LDA predicts that layered hexagonal phase of Al0.67Sc0.33N with hafnium on 6.25% of the cation sites and a compensating cation-vacancy concentration of 2.08% of those sites, constrained to stay flat (σ = 0, single SQS configuration, Al28Sc16Hf3N48) (remark: not checked against measurements) has a unit-cell dimension a of 3.439 Å and a c-axis lattice constant of 4.261 Å.
r²SCAN gives Nb2CP in P63/mmc a length of lattice vector a of 3.305 Å and a c lattice constant of 11.546 Å. Experiment gives it a = 3.287, c = 11.553 Å (293 K, powder XRD).